Simulation summary

Crystal; Space group; Case; measured; Functional; Remark; Volume [Å³/atom]
Bi1 Na2 Sb1 Sc1; #129; -; -; PBEsol; -; 30
K2CuLaCl6; Fm-3m; at 4 GPa; -; PBEsol; -; 25
Co1 Si2; #64; -; Co1 Si2 (Fm-3m): volume = 12.87 Å³/atom (diffraction); PBEsol; -; 12
PdNi6CuIn4; Pmm2; -; -; r²SCAN; -; 16
Ca3 Cl3 N1; #221; at 2 GPa; -; PBE+D3(BJ); -; 21
PbTaCSn; R3m; -; -; r2SCAN+rVV10; -; 21
HfZr2CN2; I4mm; +0.8% biaxial strain in the (001) plane; -; PW91; -; 13
B2 Cd1 I8; #164; -; -; SevenNet-l3i5+D3(BJ) (machine-learned potential); doubtful: it relaxed to a cell whose proportions differ from the given one's by over 8%; 39
stishovite (SiO2); #136; -; volume = 7.77 Å³/atom (diffraction); PBE+D3(BJ); -; 8
Al2 Co1; #164; -; -; EAM (force field); doubtful: it relaxed to a cell whose proportions differ from the given one's by over 8%; 15
AlB2-type CaSi2; -; -; CaSi2 (P-3m1): volume = 22.25 Å³/atom (diffraction); PBE+D3(BJ); -; 20
rock salt NaBr; -; +2% axial strain in the [001] direction; unstrained NaBr (Fm-3m): volume = 26.64 Å³/atom (diffraction); SevenNet-0 (machine-learned potential); -; 28
Ba2 Hf1 O6 Zr1; #123; at 10 GPa; -; PET-OMAD-S (machine-learned potential); -; 14
Na6 O8 Sn1 W1; #3; (001)-plane biaxial strain: +1.2%; -; PET-MAD-S 1.6 (machine-learned potential); -; 12
O4 S1 Zn1; #216; -; O4 S1 Zn1 (Pnma): volume = 11.48 Å³/atom (diffraction); PBE; -; 20
Sr2PbTi3O9; P4/mmm; at 8 GPa; -; r²SCAN; -; 12
F1 Mo1 P1; #187; -; -; vdW-DF; -; 16
Al6 Cu2 Mn3 Pt1; #10; at 4.5 GPa; -; SevenNet-0 (machine-learned potential); -; 13
Cd1 O3 Zn2; #119; (001)-plane biaxial strain: -0.75%; -; PBEsol; -; 13
As2 Fe1 Pd1 Se2; #4; at 7.5 GPa; -; LDA; -; 16
Cu2ScGaO4; P312; -; -; MACE-MPA-0 (machine-learned potential); -; 12
Al1 Co1 Na2 O4; #12; -2.4% axial strain in the [001] direction; -; PET-MAD-S 1.6 (machine-learned potential); -; 9
Bi1 Fe6 Ga1; #187; AFM stacking of FM (0001) layers; -; PBE; -; 14
C2 Cr1 Ti1; #166; -3.6% axial strain in the [0001] direction; -; PBEsol; -; 9